Measurements on As2Te3 (C2/m) find a volume of 28.47 Å³/atom (diffraction). We ran r2SCAN+rVV10 on alpha-As2Te3 and found that its average volume per atom is 29.3 Å3/atom.
We ran r²SCAN on L12 ScAl3 and found that its average volume per atom is 17.1 Å3/atom.
In experiments on Na3YCl6 (P21/c), the volume is 25.23 Å³/atom (293 K, diffraction). We ran r2SCAN+rVV10 on Na3YCl6 [R-3] and found that its average volume per atom is 25.7 Å3/atom.
When MoN2 [P-6m2] is calculated with r2SCAN+rVV10, the average volume per atom is 9.4 Å3/atom.
We ran r²SCAN on NpSbTe [P4/nmm] and found that its average volume per atom is 29.5 Å3/atom.
In experiments on NiSi2 (Fm-3m), the volume is 13.17 Å³/atom (diffraction). We ran r2SCAN+rVV10 on NiSi2 [Fm-3m] and found that its average volume per atom is 12.9 Å3/atom.
When YInSe2 [R-3m] is calculated with r2SCAN+rVV10, the average volume per atom is 28.0 Å3/atom.
We ran r2SCAN+rVV10 on PtW2Mo6Se16 [P3m1] and found that its average volume per atom is 20.7 Å3/atom.
We ran r²SCAN on Mo2CBi2 [P63/mmc] and found that its average volume per atom is 20.6 Å3/atom.
We ran r²SCAN on CsTh3Sb4 [R-3m] and found that its average volume per atom is 37.5 Å3/atom.
We ran r²SCAN on Pd2In3Sn [P-4m2] and found that its average volume per atom is 21.9 Å3/atom.
We ran r²SCAN on Na2CN2 [C2/m] and found that its average volume per atom is 12.8 Å3/atom.
When KPd5Pb3 [P4/mmm] is calculated with r²SCAN, the average volume per atom is 22.4 Å3/atom.
We ran r²SCAN on Li3LaAs2 [P-3m1] and found that its average volume per atom is 19.3 Å3/atom.
We ran BEEF-vdW on BaCeN2 [P4/nmm] and found that its average volume per atom is 21.5 Å3/atom.
When Bi2ZnO6 [P-31m] is calculated with r²SCAN, the average volume per atom is 12.8 Å3/atom.
When ThCo2GaGe [P4/nmm] is calculated with r²SCAN, the average volume per atom is 16.7 Å3/atom.
When Ta2MoBeB5 [C2] is calculated with r²SCAN, the average volume per atom is 9.2 Å3/atom.
When KCu4S3 [P4/mmm] is calculated with GGA-PBE, the average volume per atom is 17.8 Å3/atom.
We ran r²SCAN on SrGaC3 [P6/mmm] and found that its average volume per atom is 15.2 Å3/atom.
When BaAuSi [Immm] is calculated with r²SCAN, the average volume per atom is 27.6 Å3/atom.
When ZrPd2Au [I4/mmm] is calculated with GGA-PBE, the average volume per atom is 17.1 Å3/atom.
When BaIrAl [P4/nmm] is calculated with r2SCAN+rVV10, the average volume per atom is 24.8 Å3/atom.
Experiment gives YIr2Si2 (P4/nmm) a volume of 16.12 Å³/atom (293 K, diffraction). When ThCr2Si2-type YIr2Si2 is calculated with r²SCAN, the average volume per atom is 16.4 Å3/atom.